First-principles data

Hf1 O4 Sn1 (R-3m, #166) was studied in MACE-MPA-0 (machine-learned potential), where its formation energy from the elements equals -2.61 eV/atom.
Within rSCAN, a 2D form of S1 Se5 W3 (+1% biaxial strain in its plane) (remark: doubtful) is found to have an ionization potential (IP) of 5.36 eV.
Cd1 Mg1 S2 (P4/mmm, #123) was studied in r2SCAN meta-GGA, where its volume per atom equals 19.1 Å³/atom.
Within rev-vdW-DF2, Pt2 Se6 V1 (P-3m1, #164) (on the lattice of TaPt2Se6) is found to have a calculated E_gap of 0.00 eV.
Within DFT (PBEsol), Sc2RuBiO6 (R3) (+0.75% biaxial strain in the (0001) plane) (remark: doubtful: the smearing may have much effect on the result) is found to have a magnetic moment of 0.10 Bohr magnetons per atom.
Within DFT (PBE), Ag1 O2 (Fd-3m, #227) is found to have a density of 4.912 g/cm3, an average nearest-neighbor distance of 2.107 Å, an a-axis lattice constant of 9.112 Å and a mean bond length between the Ag site and its 6 nearest neighbours of 2.107 Å.
Within DFT (PBEsol), Mg1 Na1 P1 (P63mc, #186) (+2.25% biaxial strain in the (0001) plane) is found to have an energy difference ΔE with respect to the unstrained lattice of 9.241 meV/atom and a mean in-plane stress (negative in compression) of 2.505 GPa.
LaPb3 (Pm-3m) (on the lattice of LaIn3) was studied in DFT (PBEsol), where its average nearest-neighbor distance equals 3.327 Å and its mean bond length between the Pb site and its 12 nearest neighbours equals 3.327 Å.
L10 CoNi (at 5 GPa) was studied in DFT (PBEsol), where its a-axis lattice constant equals 2.410 Å, its c-axis length equals 3.507 Å, its density equals 9.587 g/cm3, its average nearest-neighbor distance equals 2.410 Å, its shortest Ni–neighbor distance in the first coordination shell equals 2.410 Å and its largest Ni–ligand distance in the first coordination shell equals 2.445 Å.
Within DFT (PBEsol), face-centered cubic Li is found to have a volume per atom of 20.4 Å³/atom. Experimentally, it has a volume of 21.35 Å³/atom (diffraction).
A 2D form of Bi2 Te3 was studied in DFT (PBEsol), where its electron affinity χ equals 4.46 eV.
Ge2 Re1 (I4/mmm, #139) was studied in PET-MAD-S 1.6 (machine-learned potential), where its volume per atom equals 14.8 Å³/atom.